{"compound": "PtZn7", "space_group": "Fm-3m", "system": "+0.5% biaxial strain in the (110) plane", "method": "WC", "remark": "doubtful: the k-mesh, or the interpolation on it, may be too coarse", "cell volume per atom [Å3/atom]": 13.6}
{"compound": "Al7InP8", "space_group": "P-3m1", "method": "HSE03", "calculated bandgap [eV]": 0.00}
{"compound": "Ca6Cd2N", "space_group": "Fm-3m", "method": "PET-OMat-S (machine-learned potential)", "min. optical phonon freq. at Γ (imag. as negative) [cm⁻¹]": -34.00}
{"compound": "tetragonal GdCr2Ge2 (gadolinium chromium germanide)", "space_group": "I4/mmm, No. 139", "method": "PBEsol+U", "magnetic moment per atom [μB per atom]": 1.41}
{"compound": "C2H2N2S", "space_group": "Pnma", "method": "HSE06+D3(BJ)", "calculated bandgap [eV]": 3.21}
{"compound": "orthorhombic Y2GaInN4 (yttrium gallium indium nitride)", "space_group": "Cmmm, No. 65", "method": "PET-OMAD-S (machine-learned potential)", "min. optical phonon freq. at Γ (imag. as negative) [cm⁻¹]": -139.2}
{"compound": "rhombohedral KPdF6 (potassium palladium fluoride)", "space_group": "R-3m, No. 166", "system": "uniaxial [1-100] strain of -3.6%", "method": "r2SCAN meta-GGA", "cell volume per atom [Å3/atom]": 14.0}
{"compound": "orthorhombic Na2HgSnS2Te2", "space_group": "Fmm2, No. 42", "system": "+1.5% strain along [001], no Poisson relaxation", "method": "DFT (PBEsol)", "calculated bandgap [eV]": 0.00}
{"compound": "CuHg2GaS4", "space_group": "Ama2", "method": "SevenNet-l3i5 (machine-learned potential)", "bulk modulus K [GPa]": 60}
{"compound": "monoclinic FrK2AgAu2P2", "space_group": "C2/m, No. 12", "method": "PET-MAD-S 1.6+D3(BJ) (machine-learned potential)", "min. optical phonon freq. at Γ (imag. as negative) [cm⁻¹]": 31.95}
{"compound": "tetragonal Zr3GeO8", "space_group": "I-42m, No. 121", "method": "r2SCAN meta-GGA", "calculated bandgap [eV]": 4.58}
{"compound": "Si", "space_group": "C2/m", "method": "GFN1-xTB (tight binding)", "remark": "without LO-TO splitting", "highest-frequency Γ mode without LO–TO splitting [cm⁻¹]": 464, "measured": "Si (Fd-3m): highest zone-centre phonon 520 cm⁻¹ (Raman scattering)"}
{"compound": "tetragonal Rh-Co-Ag-Au compound RhCo3Ag3Au", "space_group": "P-4m2, No. 115", "system": "in the unit cell of RhCo3Ag3Cu", "method": "WC", "calculated bandgap [eV]": 0.00}
{"compound": "cubic NaTaF6 (sodium tantalum fluoride)", "space_group": "Fm-3m, No. 225", "system": "+3% biaxial strain parallel to (111), zero out-of-plane strain", "method": "TM", "calculated bandgap [eV]": 6.53}
{"compound": "orthorhombic Cs4Mg2Cd2Sb3As", "space_group": "Fmm2, No. 42", "system": "pressurized to 2 GPa", "method": "PBE0-1/3", "calculated smallest direct gap [eV]": 2.087}
{"compound": "orthorhombic Zr3TiS8 (zirconium titanium sulfide)", "space_group": "Cmmm, No. 65", "method": "HSE06 hybrid DFT", "calculated bandgap [eV]": 0.98}
{"compound": "orthorhombic TiCl2 (titanium chloride)", "space_group": "Fmm2, No. 42", "method": "HSE06+D3", "unit-cell edge length a [Å]": 3.221, "lattice constant b [Å]": 12.82, "lattice parameter c [Å]": 5.568, "crystal density [g cm⁻³]": 3.431, "mean nearest-neighbor separation [Å]": 2.434, "d_min(Ti–first shell) [Å]": 2.434, "measured": "TiCl2 (P-3m1): density 3.13 g/cm³ (298 K)"}
{"compound": "trigonal Mg-Ir-Sn compound MgIr2Sn2", "space_group": "P-3m1, No. 164", "method": "r2SCAN meta-GGA", "density of states N(E) averaged over approximately EF ± 0.2 eV [states/eV per atom]": 0.376, "GH [GPa]": 58.71, "Hill-averaged Young's modulus [GPa]": 154.6, "single-crystal elastic constant C11 [GPa]": 202.5, "single-crystal elastic constant C12 [GPa]": 98.33, "single-crystal elastic constant C13 [GPa]": 95.53}
{"compound": "monoclinic Sn4Se3SC4N4F4", "space_group": "Pm, No. 6", "method": "vdW-DF", "calculated bandgap [eV]": 2.67}
{"compound": "U3O8", "space_group": "Cmmm", "system": "started as C222", "method": "HSE12s", "remark": "doubtful", "calculated bandgap [eV]": 2.38, "measured": "U3O8 (Amm2): band gap 1.89 eV (film, UV-vis spectroscopy)"}
{"compound": "tetragonal Fe6InSb (iron indium antimonide)", "space_group": "P4/mmm, No. 123", "method": "r2SCAN meta-GGA", "cell volume per atom [Å3/atom]": 14.1}
{"compound": "Sb4S3", "space_group": "R-3m", "system": "+2% biaxial strain in the (0001) plane", "method": "BEEF-vdW", "calculated bandgap [eV]": 0.00}
{"compound": "tetragonal LaIrPtSi2 (lanthanum iridium platinum silicide)", "space_group": "P4/nmm, No. 129", "method": "DFT (PBEsol)", "enthalpy of formation [eV per atom]": -1.15}
{"compound": "MoCo3B2", "space_group": "P6/mmm", "system": "on the lattice of NbCo3B2", "method": "PBEsol+SOC", "remark": "doubtful", "density of states N(E) averaged over approximately EF ± 0.2 eV [states/eV per atom]": 0.905}